{"formula": "tin gold bromide (SnAu2Br8)", "sg": "P-1, #2", "xc": "HSE06+D3(BJ)", "calculated Eg^dir [eV]": 0.855}
{"formula": "C28H18N6", "sg": "P-1", "case": "at 1.5 GPa", "xc": "HSE06+D3(BJ)", "calculated Eg^dir [eV]": 0.491}
{"formula": "As4SO7", "sg": "P-1, #2", "case": "at 3 GPa", "xc": "r²SCAN+rVV10", "calculated Eg^dir [eV]": 3.141}
{"formula": "HfSe3 (hafnium triselenide)", "sg": "P2_1/m, #11", "xc": "r²SCAN", "calculated Eg^dir [eV]": 0.931}
{"formula": "C2F6Hg2O6S2", "sg": "P-1, #2", "case": "at 1.5 GPa", "xc": "HSE06+D3", "calculated Eg^dir [eV]": 4.916}
{"formula": "C2H8Cl2N4Te2Zn", "sg": "P-1, #2", "xc": "HSE06+D3", "calculated Eg^dir [eV]": 3.828}
{"formula": "ordered SrZr0.5Ti0.5O3", "sg": "P4/mmm, #123", "case": "on the lattice of Ba2ZrTiO6", "xc": "GGA-PBEsol", "calculated Eg^dir [eV]": 2.037}
{"formula": "C14H18Br2At2N2", "sg": "P-1, #2", "case": "at 1.5 GPa", "xc": "r²SCAN0", "calculated Eg^dir [eV]": 4.092}
{"formula": "C8H18N2O4", "sg": "C2/m, #12", "case": "at 6 GPa", "xc": "HSE12", "calculated Eg^dir [eV]": 6.838}
{"formula": "sodium platinum oxide (Na2PtO3)", "sg": "C2/m, #12", "xc": "CAM-B3LYP", "calculated Eg^dir [eV]": 6.585}
{"formula": "MoW2Se4Te2", "sg": "P3m1, #156", "case": "+0.75% biaxial strain in the (0001) plane", "xc": "SCAN", "calculated Eg^dir [eV]": 0.867}
{"formula": "Hg3S2Se", "sg": "R3m, #160", "xc": "TASK", "remark": "doubtful: the gap is so narrow that the bands may be crossed or inverted", "calculated Eg^dir [eV]": 0.017}
{"formula": "strontium bismuth oxide (SrBi2O4)", "sg": "C2/m, #12", "case": "at 2 GPa", "xc": "HSE06+D3(BJ)", "calculated Eg^dir [eV]": 3.708}
{"formula": "Cd6S2Se3Te", "sg": "Cm, #8", "case": "+1.6% biaxial strain in the (001) plane, other dimensions held", "xc": "PBE0-1/3", "calculated Eg^dir [eV]": 2.404}
{"formula": "stannite Cu2ZnSiTe4", "sg": "I-42m", "case": "+0.8% biaxial strain in the (001) plane", "xc": "M06-HF", "calculated Eg^dir [eV]": 5.976, "lab value": "unstrained Cu2ZnSiTe4 (tetragonal, I-42m): band gap = 1.47 eV"}
{"formula": "potassium barium phosphide (KBaP)", "sg": "F-43m, #216", "xc": "RS-DDH", "calculated Eg^dir [eV]": 2.251, "median optical transition energy [eV]": 4.604}
{"formula": "calcium hafnium oxide (Ca2Hf7O16)", "sg": "R-3, #148", "xc": "DD-r²SCANH", "calculated Eg^dir [eV]": 6.914}
{"formula": "zinc tin sulfide (ZnSnS3)", "sg": "R-3, #148", "xc": "HSE06+D3(BJ)", "calculated Eg^dir [eV]": 2.392}
{"formula": "Pb3As2O8", "sg": "C2/m, #12", "xc": "HSEsol", "calculated Eg^dir [eV]": 4.435}
{"formula": "indium tungsten oxide (In6WO12)", "sg": "R-3, #148", "xc": "evGW0@PBEsol", "calculated Eg^dir [eV]": 3.373}
{"formula": "RbLiPtF6", "sg": "P312", "xc": "r²SCAN", "calculated Eg^dir [eV]": 3.377}
{"formula": "barium indium oxide (Ba3In2O6)", "sg": "I4/mmm, #139", "case": "-1.5% uniaxial strain along [100]", "xc": "HSE06", "calculated Eg^dir [eV]": 2.853}
{"formula": "ordered ZrPtSn0.25Ge0.25Si0.5", "sg": "Pm, #6", "xc": "PBE0-1/3", "calculated Eg^dir [eV]": 2.586}
{"formula": "In4ZnP4Se", "sg": "R3m, #160", "case": "+2.4% biaxial strain in the (0001) plane, other dimensions held", "xc": "HSE06", "remark": "doubtful: the k-mesh, or the interpolation on it, may be too coarse", "calculated Eg^dir [eV]": 1.165}
{"formula": "Pb5SO8", "sg": "P2_1/c, #14", "xc": "HSEsol+SOC", "calculated Eg^dir [eV]": 3.147}
{"formula": "HgAg2SiS3Se", "sg": "Cm, #8", "xc": "evGW0@r²SCAN", "calculated Eg^dir [eV]": 1.456}
{"formula": "Zn2Cd2SeTe3", "sg": "Amm2", "xc": "GGA-PBEsol", "calculated Eg^dir [eV]": 0.428}
{"formula": "ordered Ga0.5Al0.5Se", "sg": "I4/mcm, #140", "case": "+0.5% biaxial strain in the (001) plane", "xc": "HSE06", "calculated Eg^dir [eV]": 0.714, "energy relative to the unstrained structure [meV atom⁻¹]": 0.199, "average in-plane stress (tensile positive) [GPa]": 0.304}
{"formula": "Heusler Fe2TiSi", "xc": "GGA-PBEsol", "calculated Eg^dir [eV]": 0.384, "lab value": "Fe2TiSi (full Heusler L2_1, Fm-3m): band gap = 0.4 eV (film, 300 K, optical absorption)"}
{"formula": "Mg3BeN2O", "sg": "P4/mmm", "xc": "HSE06", "calculated Eg^dir [eV]": 2.553, "Voigt–Reuss–Hill shear modulus [GPa]": 75.25, "Young's modulus E in the Hill approximation [GPa]": 190.9, "second-order elastic constant C11 [GPa]": 301.4, "second-order elastic constant C12 [GPa]": 23.15, "second-order elastic constant C13 [GPa]": 64.15}
{"formula": "C5H11NO5", "sg": "Cc, #9", "case": "at 6 GPa", "xc": "rev-vdW-DF2", "calculated Eg^dir [eV]": 4.798}
{"formula": "cadmium magnesium selenide (Cd2MgSe3)", "sg": "Immm, #71", "case": "on the lattice of Ca2MgSe3", "xc": "LAK", "calculated Eg^dir [eV]": 0.729}